{"formula": "NaC", "sg": "I41/acd", "xc": "GGA-PBE", "lattice constant a [Å]": 6.763, "cell length c [Å]": 12.59, "mass density [g/cm^3]": 1.615, "average distance from each atom to its closest neighbor [Å]": 1.934, "smallest interatomic separation [Å]": 1.262, "expt.": "a = 6.551, c = 12.771 Å (diffraction), density = 1.575 g/cm³ (tetragonal)"}
{"formula": "NbCoNiSi₂", "sg": "I4̄m2", "xc": "GGA-PBEsol", "lattice constant a [Å]": 3.557, "cell length c [Å]": 9.922, "mass density [g/cm^3]": 7.054, "average distance from each atom to its closest neighbor [Å]": 2.330, "smallest interatomic separation [Å]": 2.221}
{"formula": "ZrSi2", "sg": "Cmcm", "xc": "GGA-PBEsol", "lattice constant a [Å]": 3.676, "lattice parameter b [Å]": 14.57, "cell length c [Å]": 3.658, "mass density [g/cm^3]": 4.995, "average distance from each atom to its closest neighbor [Å]": 2.567, "smallest interatomic separation [Å]": 2.411, "expt.": "a = 3.697, b = 14.74, c = 3.666 Å (powder, Debye-Scherrer X-ray diffraction, on the paper's own axes), density = 4880 kg/m³, or 4.88 g/cm³ (orthorhombic)"}
{"formula": "beta-InSe", "case": "S substituting for Se, 1 in 16", "xc": "PBE+D3(BJ)", "lattice constant a [Å]": 4.008, "cell length c [Å]": 16.79, "avg. dopant–NN distance (3 neighbors) [Å]": 2.551, "ΔV_atom/V_atom [%]": -0.650}
{"formula": "In₃BNP₃", "sg": "Amm2", "xc": "GGA-PBE", "lattice constant a [Å]": 3.742, "lattice parameter b [Å]": 7.651, "cell length c [Å]": 10.98, "mass density [g/cm^3]": 4.883, "average distance from each atom to its closest neighbor [Å]": 2.106, "average distance between B and its 4 nearest neighbours [Å]": 2.082}
{"formula": "orthorhombic PdS2", "sg": "Pbca", "xc": "rVV10", "lattice constant a [Å]": 5.594, "lattice parameter b [Å]": 5.666, "cell length c [Å]": 7.490, "mass density [g/cm^3]": 4.771, "average distance from each atom to its closest neighbor [Å]": 2.202, "average interlayer spacing [Å]": 3.745, "expt.": "a = 5.46, b = 5.541, c = 7.531 Å (powder, on the paper's own axes), density = 4.75 g/cm³"}
{"formula": "InGaBi2", "sg": "P-4m2", "case": "Zn substituting for Ga, 25% Zn", "xc": "GGA-PBEsol", "lattice constant a [Å]": 4.753, "cell length c [Å]": 4.818, "avg. dopant–NN distance (12 neighbors) [Å]": 3.375, "ΔV_atom/V_atom [%]": -0.756}
{"formula": "pyrophanite (MnTiO3)", "sg": "R-3", "case": "In substituting for Ti, 1 in 8", "xc": "GGA-PBEsol", "lattice constant a [Å]": 5.108, "cell length c [Å]": 14.06, "avg. dopant–NN distance (6 neighbors) [Å]": 2.164, "ΔV_atom/V_atom [%]": 0.998}
{"formula": "W2GeSi3", "sg": "Cmmm", "xc": "GGA-PBEsol", "lattice constant a [Å]": 4.568, "lattice parameter b [Å]": 7.905, "cell length c [Å]": 9.138, "mass density [g/cm^3]": 10.56, "average distance from each atom to its closest neighbor [Å]": 2.603, "smallest interatomic separation [Å]": 2.588}
{"formula": "vacancy-ordered double perovskite Rb₂TeBr₆", "case": "Cs substituting for Rb, 1 in 8", "xc": "r²SCAN", "lattice constant a [Å]": 10.89, "avg. dopant–NN distance (12 neighbors) [Å]": 3.885, "ΔV_atom/V_atom [%]": 0.705}
{"formula": "TiMoP", "sg": "Pmn2₁", "xc": "GGA-PBEsol", "lattice constant a [Å]": 3.302, "lattice parameter b [Å]": 6.510, "cell length c [Å]": 7.821}
{"formula": "InGaS₃", "sg": "P1", "case": "Sn substituting for In (4-fold site), 1 in 6", "xc": "GGA-PBE", "lattice constant a [Å]": 3.733, "lattice parameter b [Å]": 7.267, "cell length c [Å]": 8.812, "avg. dopant–NN distance (4 neighbors) [Å]": 2.422, "ΔV_atom/V_atom [%]": 3.431}
{"formula": "InGaAs₂", "sg": "P3m1", "xc": "r²SCAN", "lattice constant a [Å]": 4.151, "cell length c [Å]": 6.864}
{"formula": "Cd₂In₃GaO₈", "sg": "R3̄m", "xc": "GGA-PBEsol", "lattice constant a [Å]": 6.457, "cell length c [Å]": 15.47}
{"formula": "MnBi", "sg": "P6₃/mmc", "xc": "LDA", "lattice constant a [Å]": 4.157, "cell length c [Å]": 5.544, "mass density [g/cm^3]": 10.56, "average distance from each atom to its closest neighbor [Å]": 2.772, "smallest interatomic separation [Å]": 2.772, "expt.": "a = 4.28, c = 6.11 Å (NiAs type); MnBi (NiAs type, P63/mmc): density = 9040 kg/m³"}
{"formula": "Cs₂TiPCl", "sg": "P6̄m2", "xc": "GGA-PBEsol", "lattice constant a [Å]": 4.252, "cell length c [Å]": 11.42, "mass density [g/cm^3]": 3.529, "average distance from each atom to its closest neighbor [Å]": 2.985, "smallest interatomic separation [Å]": 2.455}
{"formula": "PtCd2Zn", "sg": "P4/mmm", "xc": "GGA-PBEsol", "lattice constant a [Å]": 3.499, "cell length c [Å]": 5.635, "mass density [g/cm^3]": 11.68, "average distance from each atom to its closest neighbor [Å]": 2.806, "average distance between Cd and its 10 nearest neighbours [Å]": 2.841}
{"formula": "AlInGa2O6", "sg": "R3", "xc": "r²SCAN", "lattice constant a [Å]": 5.062, "cell length c [Å]": 13.63}
{"formula": "Zn4ZrP2As2", "sg": "P4/mmm", "case": "Ge substituting for As (8-fold site), 25% Ge", "xc": "GGA-PBE", "lattice constant a [Å]": 3.942, "cell length c [Å]": 11.58, "avg. dopant–NN distance (8 neighbors) [Å]": 2.623, "ΔV_atom/V_atom [%]": -0.711}
{"formula": "NbSSe", "sg": "R3m", "case": "P substituting for S, 25% P", "xc": "PBE+D3(BJ)", "lattice constant a [Å]": 3.401, "cell length c [Å]": 17.78, "avg. dopant–NN distance (3 neighbors) [Å]": 2.439, "ΔV_atom/V_atom [%]": 0.580}
{"formula": "alpha-NiS", "sg": "P6₃/mmc", "case": "Cu substituting for Ni, 8.33% Cu", "xc": "GGA-PBEsol", "lattice constant a [Å]": 3.421, "cell length c [Å]": 5.081, "avg. dopant–NN distance (8 neighbors) [Å]": 2.438, "ΔV_atom/V_atom [%]": 0.961}
{"formula": "CoCO3", "sg": "R-3c", "case": "Fe substituting for Co, 1 in 8", "xc": "GGA-PBE", "lattice constant a [Å]": 4.692, "cell length c [Å]": 15.05, "avg. dopant–NN distance (6 neighbors) [Å]": 2.122, "ΔV_atom/V_atom [%]": 0.364}
{"formula": "Ba₂TiRuO₆", "sg": "Fm3̄m", "xc": "GGA-PBEsol", "lattice constant a [Å]": 7.937}
{"formula": "thortveitite-type Sc₂Si₂O₇", "xc": "LDA", "lattice constant a [Å]": 6.429, "lattice parameter b [Å]": 8.417, "cell length c [Å]": 4.674, "mass density [g/cm^3]": 3.471, "average distance from each atom to its closest neighbor [Å]": 1.705, "interaxial angle β in the conventional cell [deg]": 102.5, "expt.": "a = 6.505, b = 8.501, c = 4.68 Å (295 K, powder X-ray diffraction, on the paper's own axes), density = 3.39 g/cm³"}